Task: estimate the optB86b-vdW result for MnP-type NiSi (Pnma) (+1.5% biaxial strain in the (001) plane).
Answer: mean atomic volume 12.3 Å^3/atom
In the lab, unstrained NiSi (Pnma) shows a volume of 12.09 Å³/atom (diffraction).

Q: What does PET-OMat-S (machine-learned potential) give for CaAuP (Cmcm, No. 63)?
A: The mean atomic volume is 21.2 Å^3/atom.
As measured, CaAuP (P63/mmc) has a volume of 20.47 Å³/atom (diffraction).

Q: What does DFT-r2SCAN give for CsCuC2 (P4_2/mmc, No. 131)?
A: The mean atomic volume is 28.0 Å^3/atom.

Q: What does PET-OMat-S (machine-learned potential) give for KYS2 (P6_3/mmc, No. 194)?
A: The mean atomic volume is 26.2 Å^3/atom.
As measured, KYS2 (R-3m) has a volume of 25.54 Å³/atom (293 K, diffraction).